* lithium nickel actinium oxide LiNiAc2O6 (Fm-3m): DFT (r2SCAN) net magnetization 0.10 Bohr magnetons per atom
* Bi3CaO4Te2 (Amm2): DFT (r2SCAN) density ρ 7.82 g/cm^3, energy relative to competing phases 41 meV atom⁻¹, E_coh per atom 3.84 eV per atom, D(EF) 0.25 per eV per atom
* β-GaS (P63/mmc): hybrid DFT (HSE06) computed band gap 2.33 eV [experimental value: band gap 2.53 eV]
* thortveitite-type Cr2P2O7: DFT (r2SCAN) V/N 11.7 Å3/atom [experimental value: Cr2P2O7 (C2/c): volume 11.83 Å³/atom (140 K, diffraction)]
* titanium oxide TiO2 (P-3m1): DFT (PBE) enthalpy of formation -2.90 eV per atom [experimental value: TiO2 (rutile, P42/mnm): formation enthalpy -932 kJ/mol (298 K)]
* hafnium iron hydride HfFeH3 (Cmcm): DFT (r2SCAN) density ρ 10.16 g/cm^3, E_coh per atom 3.93 eV per atom
* uranium silicide U2Si (I4/mcm): DFT (r2SCAN) V/N 20.9 Å3/atom
* Tl2GeTe5 (I4/mcm): DFT (PBE) V/N 34.2 Å3/atom